First-principles data

We ran PBE on the (010) surface of 2-MnP₄ (5.4 Å thick film) (remark: doubtful) and found that its mean NN distance is 2.210 Å, its film thickness t from the outermost nuclear positions is 3.602 Å and its closest atom–atom distance is 2.201 Å.

When the (110) surface of SnPtSe₄ (Imma) (8.2 Å thick film) is calculated with PET-OMat-S (machine-learned potential), the surface formation energy is 0.40 J/m^2.

We ran LDA on the (11-20) surface of ordered Ga₀.₅Al₀.₅As₀.₅Sb₀.₅ (P3m1) (8.4 Å thick film) and found that its E_vac − E_CBM is 4.22 eV.

When cubic BaTiO3 (Pm-3m) is calculated with PBE, the cell volume per atom is 13.0 Å^3/atom. When it is measured, the volume is 13.14 Å³/atom (298 K, diffraction).

When ordered GeS₀.₅Se₀.₂₅Te₀.₂₅ (Pm) is calculated with HSE06, the calculated max. energy gap near EF is 1.121 eV and the calculated gap between the highest occupied and lowest unoccupied levels is 1.121 eV.

When a 2D sheet of 4H-SnS₂ (P6₃mc) (layer count 1) is calculated with PBE+D3(BJ), the formation enthalpy is -0.48 eV/atom.

We ran rev-vdW-DF2 on SnPt₂Se₆ (P-3m1) and found that its density of electronic states g(E) within roughly 0.4 eV on either side of the Fermi level is 0.221 states/eV per atom.

We ran r2SCAN on the (0001) surface of 4H-Ge (P63/mmc) (13.1 Å film, hydrogen-capped) (remark: doubtful: it includes the strain energy of another functional's geometry) and found that its E_surf with the bulk solid and H₂ molecules as reference states is 0.292 J/m^2.

When lithium-site manganese (Mn_Li) in ordered Na₀.₅Li₀.₅Ta₀.₅Nb₀.₅O₃ (R3) (substituted fraction x = 1/4) is calculated with PBEsol (remark: doubtful: the moment doesn't fit the electron count, so bands are partly filled on this k-mesh), the calculated max. energy gap near EF is 1.338 eV and the calculated gap between the highest occupied and lowest unoccupied levels is 0.000 eV.

When silicon-site antimony (Sb_Si) (site 3 of 4) in SiC (Cm) (substituted fraction x = 1/16) is calculated with r2SCAN, the total spin moment ms of the cell is 0.999 Bohr magnetons and the largest atomic spin magnetic moment is 0.165 Bohr magnetons.

We ran r2SCAN on the (001) surface of rock-salt SrS (Fm-3m) (17.7 Å film) (remark: doubtful: it includes the strain energy of another functional's geometry) and found that its surface formation energy is 0.43 J/m^2.

When a 2D sheet of ordered PbSnS₁.₅Se₁.₅ (C2/m) (2-layer) is calculated with LDA, the work function is 5.64 eV.

We ran MACE-MPA-0 (machine-learned potential) on ordered TiTa₀.₅Nb₀.₅O₄ (Immm) and found that its incompressibility is 196 GPa.

We ran LDA on ordered Sn₀.₅Ge₀.₅Bi₂S₄ (C2/m) and found that its calculated band gap Eg is 0.47 eV.

When the (100) surface of GaSn (I-4m2) (13.9 Å film) is calculated with PBE, the surface formation energy is 0.28 J/m^2.

We ran HSE06@PBE on a 2D sheet of BiSb₃Se₃Te₃ (Pm) (2-layer) (remark: doubtful) and found that its E_vac − E_VBM is 4.76 eV.

When tiemannite (HgSe) is calculated with AM05, the incompressibility is 50 GPa. Experimentally, it has a bulk modulus of 53.8 GPa.

We ran TPSS on a neutral vacancy on the copper sublattice (V_Cu) (site 1 of 2) in enargite-type Cu₃PS₄ (periodic cell with 32 atoms) (remark: doubtful) and found that its total spin moment ms of the cell is 0.001 Bohr magnetons and its largest atomic spin magnetic moment is 0.000 Bohr magnetons.

When the (10-10) surface of w-BN (P63mc) (4.4 Å film) is calculated with HSE06, the E_vac − E_VBM is 6.54 eV.

We ran PBE on B3 AlAs and found that its static k value is 11.6. Experimentally, it has a static permittivity of 10.1 (zincblende, 300 K).

We ran r2SCAN+rVV10 on a neutral vacancy on the oxygen sublattice (V_O) (site 2 of 3) in Ruddlesden–Popper Ba₃Zr₂O₇ (24 atoms per supercell, pure elements as reference) (remark: doubtful: it includes the strain energy of another functional's geometry) and found that its formation energy is 6.96 eV.

When HfGeSi₄N₈ (Pm) is calculated with PBEsol, the theoretical density is 4.799 g/cm^3, the mean NN distance is 1.763 Å, the a-axis lattice constant is 7.896 Å, the cell length b is 3.012 Å, the lattice constant c is 7.927 Å and the angle between the a and c axes of the conventional cell is 119.2 degrees.

When Ti₃CN₂ (Cmmm) is calculated with r2SCAN, the cell volume per atom is 9.7 Å^3/atom.

When ordered ZnS₀.₆Se₀.₄ (R3m) is calculated with LDA, the calculated minimum direct band gap is 1.444 eV.